Simulation summary

tetragonal WPt9In2 intermetallic (P4/mmm) was studied in r2SCAN, where its volume equals 16 Å^3/atom.
orthorhombic CrFeB (chromium iron boride) (Ima2) was studied in r2SCAN, where its volume equals 9 Å^3/atom.
Within r2SCAN, HfFe3Si2 (C2/m) is found to have a volume of 13 Å^3/atom.
Within r2SCAN, monoclinic Sc2RhGa2 intermetallic (C2/m) is found to have a volume of 18 Å^3/atom.
monoclinic dipotassium hexabromorhenate (K2ReBr6) (C2/m) was studied in r²SCAN+rVV10, where its volume equals 30 Å^3/atom. In experiments on K2ReBr6 (Fm-3m), the volume is 31.65 Å³/atom (diffraction).
monoclinic Sr4IrGe (strontium iridium germanide) (C2/c) was studied in r2SCAN, where its volume equals 34 Å^3/atom.
Ca2PbMgTe4 (P2/m) was studied in r²SCAN+rVV10, where its volume equals 31 Å^3/atom.
Within r²SCAN+U, Rb2KNi2F7 (I4/mmm) is found to have a volume of 15 Å^3/atom.